First-principles data

We ran PBEsol on Ta5Ga3 intermetallic [I4/mcm] and found that its heat of formation is -0.3 eV atom⁻¹. Experimentally, it has a formation enthalpy of -226.4 kJ/mol (powder, direct synthesis calorimetry at 1373 K). When Hg3Zn2CdSe3Te3 [Cm] is calculated with PET-MAD-S 1.6 (machine-learned potential), the VRH shear modulus G is 16.85 GPa, the Hill Young's modulus EH is 44.96 GPa, the Poisson's ratio (Voigt–Reuss–Hill average) is 0.334, the polycrystalline longitudinal sound velocity is 3.168 km/s, the polycrystalline transverse sound velocity is 1.580 km/s and the Debye temperature ΘD from the average sound velocity is 169.8 K. We ran PBEsol on Fe6Cu3PdNi2 intermetallic [P4/mmm] and found that its density of states N(E) averaged over approximately EF ± 0.4 eV is 0.819 states/eV per atom, its DOS spin polarization near EF is -48.08 %, its VRH shear modulus G is 87.80 GPa, its Hill Young's modulus EH is 228.6 GPa, its c11 is 349.7 GPa and its c12 is 71.17 GPa. We ran PET-OMat-S (machine-learned potential) on Mo3Rh intermetallic [Pm-3n] and found that its VRH shear modulus G is 79.76 GPa, its Hill Young's modulus EH is 215.7 GPa, its c11 is 379.7 GPa, its c12 is 175.8 GPa, its c44 is 67.63 GPa and its Poisson's ratio (Voigt–Reuss–Hill average) is 0.352. We ran r2SCAN on a sheet of Sb4S3Se3 (biaxially strained in plane by +1%) and found that its electron effective mass m* is 0.22 m_e. When Mg4Pt2GaGe [P-6m2] is calculated with mBEEF, the heat of formation is -0.7 eV atom⁻¹. When SrAg2SiS3Se [P1] is calculated with HSE06, the heat of formation is -0.9 eV atom⁻¹. When Al5As4P [I-4] is calculated with r2SCAN (remark: doubtful), the electron effective mass m* is 0.32 m_e. We ran optB88-vdW on the tungsten tin carbide WSn4C5 [P3m1] and found that its volume per atom is 16 Å3/atom. When ZrCoSn intermetallic [P-62m] is calculated with OFR2 (remark: doubtful: the average over energy may be far from the value at the Fermi level itself, and can even change the other way), the density of states N(E) averaged over approximately EF ± 0.2 eV is 0.333 states/eV per atom. We ran PBEsol on Cu2NiSn intermetallic [P4/mmm] (uniaxial strain ∥ [110]: -3%) and found that its volume per atom is 13 Å3/atom. In experiments on unstrained Cu2NiSn (Fm-3m), the volume is 13.26 Å³/atom (diffraction). When CmCl3 [P6_3/m] (+2.4% shear deformation between [11-20] and [1-100]) is calculated with LDA+U+SOC, the maximum local spin moment is 6.421 μ_B and the largest absolute orbital contribution to an atom's magnetic moment is 0.110 μ_B. We ran MACE-MPA-0 (machine-learned potential) on the molybdenum hafnium tantalum carbide Mo3Hf2Ta3C8 [P2/m] (remark: without LO-TO splitting) and found that its highest Γ-point phonon frequency is 661 cm⁻¹. When Pb3Sn2CdS6 [C2/m] is calculated with PET-OMAD-S (machine-learned potential), the volume per atom is 24 Å3/atom. We ran DD-r2SCANH on HgB2C8N8 [P-3m1] (with the lattice vectors of ZnB2C8N8) and found that its computed band gap is 8.3 eV. When the barium calcium silver oxide BaCa2Ag3O6 [C2/m] is calculated with PBEsol, the heat of formation is -1.5 eV atom⁻¹.